Calculated properties

Compound  Space group  System  Theory  Remark  Result  expt.
Cd2HgS2Te  Cm  -  DFT-r2SCAN  -  mean atomic volume 28.6 Å3/atom  -
CuIrNiAl  Pmmm  -  PBEsol+SOC  -  mean density of states in a window of roughly ±0.2 eV centred on E_F 0.435 states/eV per atom  -
LiCoCl3  Cmc21  AFM, alternating (001) planes  rev-vdW-DF2  -  maximum spin magnetic moment on a single atom 2.418 μB; ΔE vs. the FM-initialized calculation 0.72 meV per Co atom  -
InCrO2  C2/m  +1.5% biaxial strain in the (010) plane  DFT-r2SCAN  -  net magnetization 0.00 μB/atom  -
B20-type manganese monogermanide  -  (111) in-plane biaxial strain of -2%  DFT-PBEsol  -  cell length a 4.641 angstrom; volumetric mass density 8.485 g/cc; avg. NN distance r_NN 2.367 angstrom; shortest Ge nearest-neighbour distance 2.353 angstrom; d_max from Ge to its first coordination shell 2.929 angstrom; lattice strain perpendicular to the (111) planes 1.407 %  unstrained MnGe (B20 cubic, P213): a = 4.769 Å (10 K, neutron powder diffraction)
IrNi5  P-62m  -  PBEsol+DMFT  -  largest screened d-shell local moment in the paramagnetic phase 0.284 μB; largest unscreened (instantaneous) d-shell local moment 1.061 μB; quasiparticle mass enhancement 1.750  -
HfTiS2Se2  P-3m1  +0.5% biaxial strain in the (0001) plane  DFT (LDA)  -  mean density of states in a window of roughly ±0.2 eV centred on E_F 0.247 states/eV per atom  -
Co4Cu3  I4/mmm  -  DFT-PBEsol  -  volumetric mass density 9.370 g/cc; avg. NN distance r_NN 2.421 angstrom; cell length a 2.497 angstrom; lattice parameter c 24.24 angstrom; Cu-site bond length averaged over the 12 nearest neighbours 2.512 angstrom  -
RbIF6  R-3m  -  DFT (LDA)  -  m_h* (harmonic average over directions) 3.410 m_e  -
Sn4Se3Te  Cmmm  +2.4% biaxial strain in the (010) plane  DFT-r2SCAN  -  d_max from Se to its first coordination shell 3.127 angstrom; lattice strain perpendicular to the (010) planes -0.304 %  -
B19 VPt  -  +3.6% uniaxial deformation along [100]  DFT-PBEsol  -  mean atomic volume 14.1 Å3/atom  unstrained VPt (P4/mmm): volume = 14.08 Å³/atom (diffraction)
MgPd3  P63/mmc  -  DFT-r2SCAN  -  bulk modulus B 141 GPa  -
Cs2NpI6  Fm-3m  -  sX-LDA  doubtful  m_h* (harmonic average over directions) 0.903 m_e  -
Nb5Mn4Ru  P4/mmm  (001) in-plane biaxial strain of +3%  DFT-r2SCAN  -  lattice strain perpendicular to the (001) planes -1.774 %  -
CoIrAgAl3  I4/mmm  -  DFT-PBEsol  -  min. optical phonon freq. at Γ (imag. as negative) 69.48 cm-1  -
C2N2S2Se  Pnma  +2.4% biaxial strain in the (001) plane  HSE06+D3(BJ)  -  computed direct band gap 3.435 eV  -
TaNb6Co6  R-3m  (10-10) in-plane biaxial strain of -0.75%  SevenNet-l3i5 (machine-learned potential)  -  mean atomic volume 14.4 Å3/atom  -
C16H14IN3Se2  P1  -  r2SCAN+rVV10  -  ΔH_f 0.04 eV atom⁻¹  -
HfRh5  Cmmm  -  PET-OMAD-S (machine-learned potential)  -  ΔH_f -0.45 eV atom⁻¹  -
CrSn2TaO8  Immm  -  r2SCAN+rVV10  -  maximum spin magnetic moment on a single atom 2.551 μB  -
sulfur  P3221  -  r2SCAN+D3(BJ)  -  m_h* (harmonic average over directions) 1.453 m_e  -
MnFe2Pt2Pd5  P4mm  -1.6% biaxial strain in the (001) plane  DFT-PBEsol  -  lattice strain perpendicular to the (001) planes 1.953 %  -
tantala  C2/m  -  rVV10  -  volumetric mass density 7.349 g/cc; avg. NN distance r_NN 1.931 angstrom; cell length a 13.18 angstrom; unit-cell parameter b 3.873 angstrom; lattice parameter c 3.911 angstrom; lattice angle β of the conventional cell 90.27 degrees  Ta2O5 (phase not stated): density = 7.93 g/cm³ (298 K)
SrCaCuO2F2  Cmcm  at the lattice parameters of SrPbCuO2F2  r2SCAN+rVV10  -  mean density of states in a window of roughly ±0.4 eV centred on E_F 0.106 states/eV per atom  -
B2PAs  I-42d  -  optB88-vdW  -  computed band gap 1.29 eV  -
Al5N3PAs  R3m  under 15 GPa pressure  DFT-r2SCAN  -  mean density of states in a window of roughly ±0.2 eV centred on E_F 0.125 states/eV per atom  -
potassium cyanamide  I4/mmm  -  DD-r2SCANH  -  computed band gap 5.44 eV  -
MnFeIr2Co2Pb2  P-4m2  -  BEEF-vdW  -  mean atomic volume 16.0 Å3/atom  -
Zr2TiCo2Si3  Cmc21  (001) in-plane biaxial strain of -1%  DFT-r2SCAN  -  mean density of states in a window of roughly ±0.4 eV centred on E_F 0.724 states/eV per atom; strain energy 3.517 meV/atom; average in-plane normal stress (+ tensile, − compressive) -3.820 GPa  -
EuPd2Si2  P4/nmm  -  DFT-PBEsol  -  mean density of states in a window of roughly ±0.2 eV centred on E_F 1.358 states/eV per atom; spin polarization near the Fermi level 67.05 %; maximum spin magnetic moment on a single atom 6.655 μB  -
WRhCoCu  F-43m  at the lattice parameters of NbRhCoCu  r2SCAN-L  -  net magnetization 0.28 μB/atom  -
ScPdNiGa  P63mc  -  DFT-r2SCAN  -  ΔH_f -0.71 eV atom⁻¹  -